Simulation summary

Formula, Symmetry, Case, Theory, Remark, Result, experiment
Ti8Al4CN3, P2/m, +3% biaxial strain in the (001) plane, PBEsol, "doubtful: the average over energy may be far from the value at the Fermi level itself, and can even change the other way", density of states within about 0.4 eV of the Fermi level 0.458 states/eV per atom, -
MgSiO3, Pbcn, "-4.5% biaxial strain in the (010) plane, other dimensions held", LDA, -, "hole mass (harmonic mean over directions) 1.892 m_e; mean in-plane stress, positive in tension -17.48 GPa", -
CrSe2, -, "two-dimensional crystal, +4% uniaxial strain in its plane, at right angles to a shortest lattice vector, other dimensions held", LDA, -, calculated band gap 0.00 eV, -
rhombohedral boron subnitride B13N2, -, at 16 GPa, r2SCAN, -, lattice constant a 5.381 Å; lattice constant c 12.13 Å; density 2.760 g/cm³; mean distance to the nearest neighbour 1.565 Å; shortest distance from N to its first shell of neighbours 1.405 Å; longest distance from N to its first shell of neighbours 1.534 Å, "B13N2 (R-3m) at ambient pressure: a = 5.458, c = 12.253 Å (polycrystal, X-ray diffraction), density 2.666 g/cm³"
BaSrNi4O8, Pmmn, -, r2SCAN, -, largest spin moment on one atom 0.890 μB, -
NiRuAl5, R3m, -, PET-OMat-S (machine-learned potential), -, elastic constant C44 31.73 GPa; Poisson's ratio (Hill average) 0.347; longitudinal speed of sound in a polycrystal 5.844 km/s; transverse speed of sound in a polycrystal 2.830 km/s; elastic Debye temperature 386.6 K, -
TiSiO4, P21, -, r2SCAN, -, mean distance from the Ti site to its 4 nearest neighbours 1.801 Å, -
MnFe2Ni3, Pmmm, +0.75% biaxial strain in the (100) plane, PBEsol, -, "density of states within about 0.2 eV of the Fermi level 1.083 states/eV per atom; spin polarisation near the Fermi level 27.70 %; largest spin moment on one atom 2.435 μB; energy relative to the unstrained cell 1.723 meV/atom; mean in-plane stress, positive in tension 3.123 GPa", -
scheelite-type NaO4I, I41/a, -, PBE, -, lattice constant a 5.433 Å; lattice constant c 12.21 Å; density 3.943 g/cm³; mean distance to the nearest neighbour 1.932 Å; shortest distance from Na to its first shell of neighbours 2.582 Å; longest distance from Na to its first shell of neighbours 2.649 Å, "a = 5.32, c = 11.93 Å (scheelite type), density 4.174 g/cm³ (H0_4, tetragonal)"
Sr3ZrMn2O9, P63/mmc, -, PBE+U, -, lattice constant a 5.634 Å; lattice constant c 14.06 Å, -
YSc4N5, R-3m, -, PET-OMAD-S (machine-learned potential), -, elastic constant C44 155.7 GPa, -
Mn3Co3C8, R-3m, -, PBE, -, density of states within about 0.4 eV of the Fermi level 0.770 states/eV per atom, -